First-principles data

Formula	Symmetry	Theory	Remark	Result	experiment
Fe4Rh3Ir	Im-3m	DFT (r2SCAN)	-	V/N 13.4 Å3/atom	-
IrGe3	Im-3	DFT (r2SCAN)	-	V/N 20.0 Å3/atom	-
ScNi3B2	P6/mmm, hexagonal	DFT (r2SCAN)	-	bulk modulus K 219 GPa	-
LiCo2Se2	I4/mmm, tetragonal	DFT (r2SCAN)	-	V/N 18.0 Å3/atom	-
InAlSb2	I-42d, tetragonal	hybrid DFT (HSE06)	-	theoretical smallest direct band-gap energy Eg,dir 1.24 eV	-
Li3Fe2PdF12	P2_1/c, monoclinic	r2SCAN+U	-	net magnetization 0.00 μ_B/atom	-
BaTaO2F3	P2_1, monoclinic	r2SCAN+rVV10	-	theoretical smallest direct band-gap energy Eg,dir 4.88 eV	-
BaFe2(AsO4)2	P1, triclinic	r2SCAN+U	-	V/N 13.4 Å3/atom	-
ReP2H8I6	Fm-3m, cubic	r2SCAN+rVV10	-	net magnetization 0.00 μ_B/atom	-
Li2N3	Pm-3, cubic	DFT (r2SCAN)	-	maximum magnetic moment on an individual atom 0.15 Bohr magnetons; magnetisation μ0M 0.25 T; absolute value of the spin polarization at EF 77 %; energy gain of the FM state over the most stable alternative spin configuration 53 meV per magnetic atom	-
Na2Ba2V3F12	P-3, trigonal	r2SCAN+U	-	theoretical smallest direct band-gap energy Eg,dir 2.84 eV	-
BaZn2Ga2	I4/mmm, tetragonal	DFT (r2SCAN)	-	E_f -0.39 eV/atom	-
TlHgF3	Pnma, orthorhombic	hybrid DFT (HSE06)	-	theoretical band gap Eg 3.88 eV	-
KTi3Cl6	C2/m, monoclinic	r2SCAN+rVV10	-	V/N 23.3 Å3/atom	-
GdRh6Sb4	P-6m2, hexagonal	DFT (r2SCAN)	-	bulk modulus K 167 GPa	-
NiMnTcO4	Imma	r2SCAN+U	-	ρ 5.75 g/cm^3; ΔE vs. competing phases -7 meV/atom	-
LiMgFeF6	P312	r2SCAN+U	-	ρ 3.58 g/cm^3	-
Sn2OF5	C2/m	DFT (r2SCAN)	-	net magnetization 0.00 μ_B/atom	-
Te2Br	C2/m, monoclinic	diffusion Monte Carlo on cohesion (with LDA's fixed nodes)	-	E_coh (DMC) 2.14 eV/atom	-
CaZnGa	P-6m2, hexagonal	DFT (r2SCAN)	-	net magnetization 0.00 μ_B/atom	-
Sc2S3	Pnma, orthorhombic	DFT (r2SCAN)	-	V/N 18.4 Å3/atom	-
Sc2GeF8	C2/m, monoclinic	r2SCAN+rVV10	-	shear modulus 26 GPa; E 65 GPa	-
Li2HgBr4	I-4, tetragonal	HSEsol	-	theoretical smallest direct band-gap energy Eg,dir 3.66 eV; ρ 4.46 g/cm^3; ΔE vs. competing phases 18 meV/atom	-
Tc4N3	I4/mmm	DFT (r2SCAN)	-	V/N 10.6 Å3/atom	-
Na2AlBO4	I-4	DFT (r2SCAN)	-	ρ 2.99 g/cm^3; ΔE vs. competing phases 49 meV/atom; cohesive energy 5.49 eV/atom	-
AgBa2F6	I4/mmm, tetragonal	DFT (r2SCAN)	the magnetic order is undecided	maximum magnetic moment on an individual atom 0.56 Bohr magnetons; magnetisation μ0M 0.08 T; absolute value of the spin polarization at EF 98 %; energy gain of the FM state over the most stable alternative spin configuration 0.0 meV per magnetic atom	-
Eu5Au11In4	I4, tetragonal	DFT-PBE	-	ρ 12.09 g/cm^3; ΔE vs. competing phases 20 meV/atom; cohesive energy 3.25 eV/atom; electronic density of states at the Fermi level N(EF) 0.74 per eV per atom	-
TlTmTe2	P6_3/mmc, hexagonal	r2SCAN+rVV10	-	V/N 33.7 Å3/atom	-
ThNbSe2Br6	C2/m	r2SCAN+rVV10	-	ρ 5.51 g/cm^3; ΔE vs. competing phases 20 meV/atom; cohesive energy 4.17 eV/atom	-
ZrSe2	P-3m1, trigonal	HSE06+D3	-	theoretical smallest direct band-gap energy Eg,dir 1.55 eV; ρ 5.80 g/cm^3; ΔE vs. competing phases -86 meV/atom	smallest direct gap 1.61 eV, density 5.48 g/cm³ (hexagonal)
antifluorite K2IrCl6	-	r2SCAN+rVV10	-	maximum magnetic moment on an individual atom 0.52 Bohr magnetons; magnetisation μ0M 0.05 T; energy gain of the FM state over the most stable alternative spin configuration 23 meV per magnetic atom	ordered moment 0.8 μB (for Ir)
Co9Ni7H4	Cmmm, orthorhombic	DFT (r2SCAN)	-	V/N 9.2 Å3/atom	-